Simulation summary

compound  symmetry  system  measured  theory  remark  atomic volume [Å³ per atom]
ordered Nb3Al0.5Ga0.5  Amm2  -  -  DFT (r2SCAN)  -  17.3
Ru2CuAl4  R-3m  -  -  SevenNet-0 (machine-learned potential)  -  14.0
B2 MgO  -  -  MgO (Fm-3m): volume 9.35 Å³/atom (300 K, diffraction)  TPSS  -  9.2
double perovskite Ca3WO6  -  at p = 1.5 GPa  Ca3WO6 (P21/c) at ambient pressure: volume 12.91 Å³/atom (diffraction)  PET-MAD-S 1.6 (machine-learned potential)  -  12.7
La4Au3Ga  Pmm2  -  -  DFT-PBEsol  -  26.6
orthorhombic Bi2S3  -  -3% [001] uniaxial strain  unstrained Bi2S3 (Pnma): volume 25.35 Å³/atom (diffraction)  rev-vdW-DF2  -  24.6
Fe5Al3  Cmmm  -1.5% [001] uniaxial strain  -  DFT (r2SCAN)  doubtful: it relaxed to a cell whose proportions differ from the given one's by over 8%  12.4
Pb3SnSeTe2S  Pmm2  biaxially strained by -1.6% in the (001) plane  -  PET-OMAD-S (machine-learned potential)  -  29.2